DFT results

hybrid DFT (HSE06) gives B substituting for N (site 1 of 6) in Hf3Zr4CN6 (P1) (1 in 12) a substitution energy of 1.73 eV.

DFT-PBEsol predicts that B2 TiRu has a volume of 14.1 Å³/atom. As measured, it has a volume of 14.47 Å³/atom (diffraction).

optB86b-vdW gives the (100) surface of CaBiO2I (No. 107) (d_slab = 8.0 Å) (remark: doubtful: it includes the strain energy of another functional's geometry) a surface energy of 0.71 J/m2.

TM predicts that Cs2Pt3S4 (cesium platinum sulfide) (No. 69) has an energy of formation of -0.78 eV/atom.

PET-OMat-S (machine-learned potential) gives Zr3Ti3Sn2Pb intermetallic (No. 189) an energy of formation of -0.33 eV/atom.

HISS gives Pd3Ag2Sb (palladium silver antimonide) (No. 10) a density of states within about 0.4 eV of the Fermi level of 0.294 states/eV per atom.

DFT (r2SCAN) predicts that the (11-20) surface of LaTiNi2Ge2 (P-3m1) (8.2 Å film) has a mean distance to the nearest neighbour of 2.517 Å, a distance between the film's outermost nuclei of 6.357 Å and a shortest distance between two atoms of 2.378 Å.

DFT (r2SCAN) predicts that Br incorporated on the F sublattice (2-fold site) in FeAg3F7 (iron silver fluoride) (No. 65) (7.14% Br-doped) (remark: not the ground state) has a mean distance from the doped site to its 2 nearest neighbours of 2.647 Å and a change in volume per atom of 6.094 %.